DFT results

SrAgP (space group P6_3/mmc), substitutional Ca impurity at the Sr site (Ca_Sr), site fraction 1/18
functional: DFT-PBEsol
calculated maximum bandgap in the neighbourhood of the Fermi energy: 0.211 eV
calculated highest occupied to lowest unoccupied eigenvalue gap: 0.211 eV

delafossite YCuO2 (space group R-3m), substitutional P impurity at the Cu site (P_Cu), site fraction 1/13
functional: PBE0-1/3
calculated maximum bandgap in the neighbourhood of the Fermi energy: 3.509 eV
calculated highest occupied to lowest unoccupied eigenvalue gap: 3.509 eV
total magnetization of the cell: 2 μB
maximum atom-resolved spin moment: 0.645 μB
expt.: undoped YCuO2 (phase not stated): optical gap = 3.5 eV

K4OBr2 (space group I4/mmm), neutral K interstitial, 35-atom cell
functional: DFT-PBEsol
calculated maximum bandgap in the neighbourhood of the Fermi energy: 0.870 eV
calculated highest occupied to lowest unoccupied eigenvalue gap: 0.000 eV

Zn4SSeTe2 (space group Pmm2), neutral S monovacancy (V_S), 32-atom supercell
functional: DFT-PBEsol
calculated maximum bandgap in the neighbourhood of the Fermi energy: 1.420 eV
calculated highest occupied to lowest unoccupied eigenvalue gap: 1.420 eV

Cu2TeBr6 (space group R-3), neutral Br vacancy, 36-atom cell
functional: DD-PBE0
calculated maximum bandgap in the neighbourhood of the Fermi energy: 1.299 eV
calculated highest occupied to lowest unoccupied eigenvalue gap: 1.299 eV
total magnetization of the cell: 1 μB
maximum atom-resolved spin moment: 0.409 μB

As2Se3 (space group C2/m), substitutional vanadium impurity at the As site (3-fold site), site fraction 1/12
functional: r2SCAN+rVV10
calculated maximum bandgap in the neighbourhood of the Fermi energy: 0.251 eV
calculated highest occupied to lowest unoccupied eigenvalue gap: 0.251 eV
expt.: undoped As2Se3 (amorphous): optical gap = 1.76 eV (300 K, liquid quenched)

SnGeTe2 (space group Pm)
functional: DFT (r2SCAN)
calculated maximum bandgap in the neighbourhood of the Fermi energy: 0.412 eV
calculated highest occupied to lowest unoccupied eigenvalue gap: 0.412 eV

Cs2Li2ZrSe4 (space group C222), S substituting for Se, 1 in 16
functional: B3LYP
calculated maximum bandgap in the neighbourhood of the Fermi energy: 3.885 eV
calculated highest occupied to lowest unoccupied eigenvalue gap: 3.885 eV

KInO2 (space group R-3m), neutral K self-interstitial (K_i), 28-atom supercell
functional: MS0
calculated maximum bandgap in the neighbourhood of the Fermi energy: 2.808 eV
calculated highest occupied to lowest unoccupied eigenvalue gap: 0.000 eV

Cd2Zn2SSe3 (space group P3m1), neutral Zn monovacancy (V_Zn) (next to 4 Se), 32-atom supercell
functional: DFT (r2SCAN)
calculated maximum bandgap in the neighbourhood of the Fermi energy: 1.523 eV
calculated highest occupied to lowest unoccupied eigenvalue gap: 0.000 eV

Zn3Mo2O9 (space group P21/m)
functional: MS1
calculated maximum bandgap in the neighbourhood of the Fermi energy: 3.119 eV
calculated highest occupied to lowest unoccupied eigenvalue gap: 3.119 eV

CdHg2SeO6 (space group P-1)
functional: hybrid DFT (HSE06)
calculated maximum bandgap in the neighbourhood of the Fermi energy: 2.803 eV
calculated highest occupied to lowest unoccupied eigenvalue gap: 2.803 eV

TiSnS3Se (space group P3m1), neutral S monovacancy (V_S) (site 2 of 6), 36-atom supercell
functional: PBE0
calculated maximum bandgap in the neighbourhood of the Fermi energy: 1.208 eV
calculated highest occupied to lowest unoccupied eigenvalue gap: 1.208 eV

Mg3InAlO6 (space group R3m), neutral O monovacancy (V_O) (site 6 of 6), 33-atom supercell
functional: HSE12s
calculated maximum bandgap in the neighbourhood of the Fermi energy: 2.423 eV
calculated highest occupied to lowest unoccupied eigenvalue gap: 2.423 eV

BaAg2SnS2Se2 (space group C2)
functional: hybrid DFT (HSE06)
calculated maximum bandgap in the neighbourhood of the Fermi energy: 1.188 eV
calculated highest occupied to lowest unoccupied eigenvalue gap: 1.188 eV

double perovskite LiLa2SbO6, neutral interstitial H atom (H_i), 40-atom supercell
functional: hybrid DFT (HSE06)
calculated maximum bandgap in the neighbourhood of the Fermi energy: 3.397 eV
calculated highest occupied to lowest unoccupied eigenvalue gap: 1.521 eV
total magnetization of the cell: 1 μB
maximum atom-resolved spin moment: 0.368 μB

cubic perovskite SrSiO3, substitutional Pt impurity at the Si site (Pt_Si), site fraction 1/8
functional: DFT-PBEsol
calculated maximum bandgap in the neighbourhood of the Fermi energy: 1.962 eV
calculated highest occupied to lowest unoccupied eigenvalue gap: 1.962 eV

BaSrAl4O8 (space group P-31m), neutral Al monovacancy (V_Al), 42-atom supercell
functional: hybrid DFT (HSE06)
calculated maximum bandgap in the neighbourhood of the Fermi energy: 3.290 eV
calculated highest occupied to lowest unoccupied eigenvalue gap: 0.729 eV
total magnetization of the cell: 3 μB
maximum atom-resolved spin moment: 0.739 μB

monoclinic H2CdO2, substitutional Zn impurity at the Cd site (Zn_Cd), site fraction 1/6
functional: hybrid DFT (HSE06)
calculated maximum bandgap in the neighbourhood of the Fermi energy: 3.530 eV
calculated highest occupied to lowest unoccupied eigenvalue gap: 3.530 eV
expt.: H2CdO2 (P-3m1): band gap = 4.45 eV (nanostructure, 40 nm, optical absorption)

AgInGeS4 (space group I-4), Sn substituting for In, 1 in 5
functional: HISS
calculated maximum bandgap in the neighbourhood of the Fermi energy: 1.493 eV
calculated highest occupied to lowest unoccupied eigenvalue gap: 0.754 eV
total magnetization of the cell: 1 μB
maximum atom-resolved spin moment: 0.179 μB

MgB2S4 (space group I4/m)
functional: SG4
calculated maximum bandgap in the neighbourhood of the Fermi energy: 2.103 eV
calculated highest occupied to lowest unoccupied eigenvalue gap: 2.103 eV

Li2PbF6 (space group R3), substitutional Mn impurity at the Li site (Mn_Li) (site 1 of 2), site fraction 1/8
functional: hybrid DFT (HSE06)
remark: doubtful: the moment doesn't fit the electron count, so bands are partly filled on this k-mesh
calculated maximum bandgap in the neighbourhood of the Fermi energy: 4.086 eV
calculated highest occupied to lowest unoccupied eigenvalue gap: 0.000 eV
total magnetization of the cell: 4.25 μB
maximum atom-resolved spin moment: 4.115 μB

CaPtF6 (space group R-3), substitutional Lu impurity at the Ca site (Lu_Ca), site fraction 1/4
functional: hybrid DFT (HSE06)
calculated maximum bandgap in the neighbourhood of the Fermi energy: 3.119 eV
calculated highest occupied to lowest unoccupied eigenvalue gap: 0.000 eV
total magnetization of the cell: 1 μB
maximum atom-resolved spin moment: 0.248 μB

Pb3CdSe3Te (space group R3m), neutral Te-on-Se antisite defect (Te_Se) (site 1 of 3), 32-atom supercell
functional: BLYP
calculated maximum bandgap in the neighbourhood of the Fermi energy: 0.912 eV
calculated highest occupied to lowest unoccupied eigenvalue gap: 0.912 eV